Simulation summary

With EAM (force field), we obtain for tetragonal NiPd2Pt2Co3 (space group P-4m2) an average volume per atom of 13 Å³ per atom. With r2SCAN+rVV10, we obtain for rhombohedral BiBa2I (space group R-3m) an average volume per atom of 46 Å³ per atom. With rVV10, we obtain for monoclinic C7H8N4S (space group P2_1) an average volume per atom of 10 Å³ per atom. In the lab, it shows a volume of 10.49 Å³/atom (296 K, diffraction). With DFT-PBEsol, we obtain for tetragonal CSi7 (space group P-4m2) (+3% uniaxial strain along [110]) an average volume per atom of 17 Å³ per atom. Calculations on tetragonal Rb2CsAsO4 (space group I-42m) with optB88-vdW yield an average volume per atom of 22 Å³ per atom. Calculations on MnP-type PdSi (space group Pnma) (+1.5% uniaxial strain along [010]) with PET-OMat-S (machine-learned potential) yield an average volume per atom of 15 Å³ per atom. As measured, unstrained PdSi (Pnma) has a volume of 14.51 Å³/atom (diffraction). With DFT-HSE06, we obtain for InGaB2P4 (space group P1) an average volume per atom of 17 Å³ per atom. Calculations on RbAgF6 (space group R-3) with PET-MAD-S 1.6+D3(BJ) (machine-learned potential) yield an average volume per atom of 15 Å³ per atom. With DFT-r2SCAN, we obtain for monoclinic Re2Y2CSi2 (space group C2/m) an average volume per atom of 17 Å³ per atom. Calculations on monoclinic C6H3Cl2NO2 (space group P2_1/m) (at 2 GPa) with rVV10 yield an average volume per atom of 11 Å³ per atom. Experimentally, C6H3Cl2NO2 (P21/m) at ambient pressure has a volume of 13.26 Å³/atom (293 K, diffraction). With PET-MAD-S 1.6 (machine-learned potential), we obtain for rhombohedral Cu7S5SeTe (space group R3m) (at 3 GPa) an average volume per atom of 18 Å³ per atom. With SevenNet-l3i5 (machine-learned potential), we obtain for orthorhombic Ni3Fe8Mn (space group Pmmm) (at 7.5 GPa) an average volume per atom of 11 Å³ per atom. With DFT-PBEsol, we obtain for orthorhombic GaIn4B2P7 (space group Imm2) an average volume per atom of 20 Å³ per atom. With DFT-r2SCAN, we obtain for rhombohedral Al2Sc2YN5 (space group R3m) an average volume per atom of 11 Å³ per atom. With SevenNet-l3i5 (machine-learned potential), we obtain for Zr4As3O (space group Cmmm) an average volume per atom of 19 Å³ per atom. Calculations on orthorhombic InNi2Co2U (space group Imm2) with MACE-MPA-0 (machine-learned potential) yield an average volume per atom of 15 Å³ per atom. With DFT-r2SCAN, we obtain for CoPtCu5 (space group R3m) an average volume per atom of 12 Å³ per atom. With DFT-r2SCAN, we obtain for hexagonal Zn4Li6Sr (space group P-6m2) an average volume per atom of 19 Å³ per atom. Calculations on 1T-NbS2 with r2SCAN+D3(BJ) yield an average volume per atom of 19 Å³ per atom. Calculations on Pb2HgZnSe4 (space group Pmmm) with vdW-DF2 yield an average volume per atom of 30 Å³ per atom. Calculations on vacancy-ordered double perovskite Cs2TeI6 with DFT-PBEsol yield an average volume per atom of 43 Å³ per atom. With SOGGA, we obtain for rhombohedral ordered Hg0.5Zn0.5S0.75Te0.25 (space group R3m) (+0.5% biaxial strain in the (11-20) plane) an average volume per atom of 24 Å³ per atom. With DFT-r2SCAN, we obtain for orthorhombic Pd5Co (space group Cmmm) an average volume per atom of 14 Å³ per atom. With DFT-r2SCAN, we obtain for orthorhombic TaCs3O2S2 (space group Imm2) an average volume per atom of 35 Å³ per atom.